DFT results

* zinc-blende GaP [F-43m], (110) surface, 9.7 Å film: DFT (PBE) electron affinity 4.3 eV; vs experiment: electron affinity 3.74 eV ((110) face, photoemission ionisation energy less the band gap)
* lanthanum iridium silicide LaIrSi3 [I4mm, tetragonal], Al substitutional on Si (5-fold site), 16.7% Al doping: WC DOS within ~0.4 eV of EF 0.328 states/eV per atom
* AgCuIn6 [C2/m], (110) surface, 3.9 Å film: r2SCAN meta-GGA WF 4.3 eV
* NiZnGaBi intermetallic [P3m1, trigonal]: DFT-LDA (remark: without LO-TO splitting) highest phonon wavenumber at q = 0 (without LO–TO splitting) 258 1/cm